{"formula": "tetragonal ZrNbGe2Sb2", "sg": "P4mm, No. 99", "xc": "r2SCAN+D3(BJ)", "mean atomic volume [A^3/atom]": 19.8}
{"formula": "tetragonal intermetallic YSc3Cu4", "sg": "P4/mmm, No. 123", "xc": "SevenNet-0 (machine-learned potential)", "mean atomic volume [A^3/atom]": 18.1}
{"formula": "Hg3ZnS2Te2", "sg": "Pmm2", "case": "+2.4% biaxial strain in the (001) plane", "xc": "Stillinger-Weber (force field)", "mean atomic volume [A^3/atom]": 28.1}
{"formula": "tetragonal intermetallic ZrIr2Pt", "sg": "P4/mmm, No. 123", "xc": "r2SCAN", "mean atomic volume [A^3/atom]": 15.7}
{"formula": "tetragonal barium rhodium gallium arsenide BaRh2GaAs", "sg": "I4mm, No. 107", "xc": "LDA", "mean atomic volume [A^3/atom]": 20.0}
{"formula": "triclinic lutetium oxide LuO2", "sg": "P-1, No. 2", "xc": "r2SCAN", "mean atomic volume [A^3/atom]": 12.5}
{"formula": "ZrHf2B6", "sg": "P6/mmm", "xc": "PBEsol", "mean atomic volume [A^3/atom]": 9.8}
{"formula": "GaPO4", "sg": "C2221", "xc": "PBEsol", "mean atomic volume [A^3/atom]": 14.3, "measured": "volume 13.89 Å³/atom (diffraction)"}